crystal & space group & system & method & result & experiment \\
\hline
cubic lithium platinum antimonide (Li$_{2}$PtSb) & F$\bar{4}$3m & element: Sb & PBEsol, harmonic & lowest Γ-point optical phonon frequency (PBEsol, negative if imaginary) 122 cm⁻¹; ω$_{max}$(Γ) (PBEsol, no NAC) 371 cm⁻¹; lowest phonon frequency at cell-doubling q-points (PBEsol, negative if imaginary) 37 cm⁻¹; GGA-PBEsol frequency of the leading phonon instability (negative, 0 if absent) 0 cm⁻¹; ω$_{max}$ (PBEsol phonons) 398 cm⁻¹; ⟨ω$_{ph}$⟩ from PBEsol 213 cm⁻¹ & - \\
Rb2P3 & Fmmm & - & DFT (r2SCAN) & atomic volume 32.2 Å³/atom & volume = 31.77 Å³/atom (diffraction) \\
perovskite TmScO$_{3}$ & - & - & DFT (r2SCAN) & rigidity modulus 90 GPa; Young's modulus 231 GPa & - \\
tetragonal barium niobium oxide (Ba$_{2}$Nb$_{2}$O$_{5}$) & P4/mmm & - & DFT (r2SCAN) & magnetic moment per atom 0.00 μB/atom & - \\
tetragonal neodymium indium germanide (Nd$_{2}$InGe$_{2}$) & P4/mbm & - & DFT (r2SCAN) & ΔE$_{f}$ -0.85 eV/atom & - \\
Zn2SeS & P-4m2 & - & hybrid DFT (HSE06) & theoretical band gap E$_{g}$ 2.76 eV & - \\
monoclinic zinc vanadium oxide (ZnV$_{2}$O$_{6}$) & Pm & - & DFT (r2SCAN) & ΔE$_{f}$ -2.30 eV/atom & - \\
orthorhombic scandium thorium fluoride (ScThF$_{7}$) & Cmme & temperature: 300 & Boltzmann equation in PET-MAD, on a structure that the potential relaxed and DFT didn't & coherence fraction κ$_{C}$/κ$_{L}$ at 300 K (MLIP, BTE) 14 %; MLIP-BTE ratio of four-phonon to total scattering for heat-conducting modes at T = 300 K 17 %; cutoff MFP giving half of the total lattice thermal conductivity at 300 K by the BTE with a machine-learned force field 12.6 nm & - \\
cubic NiSi$_{3}$P$_{4}$ & P$\bar{4}$3m & - & DFT (r2SCAN) & atomic volume 17.3 Å³/atom & NiSi3P4 (I-42m): volume = 17.22 Å³/atom (diffraction) \\
tetragonal ThSbAs & I4/mmm & - & DFT-PBEsol & resistivity ρ at 300 K 13.3 uOhm cm & - \\
monoclinic LiWO$_{3}$(OH)·H$_{2}$O & P2$_{1}$ & - & at 0 K, r2SCAN+rVV10 & max. clamped EO coefficient r$_{ij}$ 19.77 pm/V; n³r^S in the optimum orientation 148.9 pm/V; maximum clamped EO figure of merit n³r/ε$_{r}$ (ε$_{r}$ in the field direction) 10.26 pm/V & - \\
Cs2InF5 & P4/mmm & - & DFT (r2SCAN) & ΔE$_{f}$ -2.96 eV/atom & - \\
orthorhombic sodium niobium oxide (Na$_{3}$NbO$_{4}$) & Pmn2$_{1}$ & - & DFT (r2SCAN) & rigidity modulus 16.3 GPa; Young's modulus 43.6 GPa & - \\
Tc2Rh & Cmcm & - & DFT (r2SCAN) & theoretical band gap E$_{g}$ 0.00 eV & - \\
trigonal zirconium vanadium antimonide (ZrVSb) & P$\bar{3}$m1 & spin-unpolarized & DFT (r2SCAN) & ΔE$_{f}$ -0.31 eV/atom & - \\
rhombohedral calcium lead titanium oxide (CaPbTi$_{2}$O$_{6}$) & R3 & - & hybrid DFT (HSE06) & theoretical minimum direct band gap 3.55 eV; theoretical band gap in the presence of spin-orbit coupling 3.38 eV & - \\
rhombohedral copper titanium sulfide (CuTiS$_{2}$) & R3m & - & DFT (r2SCAN) & ΔE$_{f}$ -1.11 eV/atom & - \\
hexagonal MoPTe & P6$_{3}$/mmc & - & r2SCAN+D4 & magnetic moment per atom 0.00 μB/atom & - \\
orthorhombic dysprosium rhenium boride (DyReB$_{2}$) & Pnma & - & DFT (r2SCAN) & atomic volume 12.6 Å³/atom & - \\
monoclinic KSbP$_{2}$Se$_{6}$ & P2$_{1}$ & - & hybrid DFT (HSE06) & theoretical band gap E$_{g}$ 2.39 eV & - \\
rhombohedral MgGa$_{2}$GeO$_{6}$ & R3 & - & hybrid DFT (HSE06) & ΔE$_{f}$ -2.03 eV/atom & - \\
monoclinic strontium platinum iodide (SrPtI$_{6}$) & C2/c & - & r2SCAN+rVV10 & magnetic moment per atom 0.00 μB/atom & - \\
tetragonal Ti$_{8}$CO$_{4}$ & P$\bar{4}$m2 & - & r2SCAN+rVV10 & transport spin polarization (negative if minority spins dominate) 0.0 %; r.m.s. velocity on the Fermi surface 1.73 10⁵ m/s; ħω_p (minimum over directions) 2.22 eV; ρλ product 19.3 10⁻¹⁶ Ω m²; minimum ρλ over the transport axes 18.8 10⁻¹⁶ Ω m²; product of bulk resistivity and mean free path along the least favourable axis 19.5 10⁻¹⁶ Ω m² & - \\
tetragonal thallium calcium fluoride (TlCa$_{3}$F$_{4}$) & P4/mmm & - & DFT-PBE & D$_{calc}$ 4.47 g/cc; decomposition energy (negative if stable) 58 meV per atom; cohesive energy E$_{c}$ 4.54 eV/atom; total density of states (TDOS) at E$_{F}$ 0.27 per eV per atom & - \\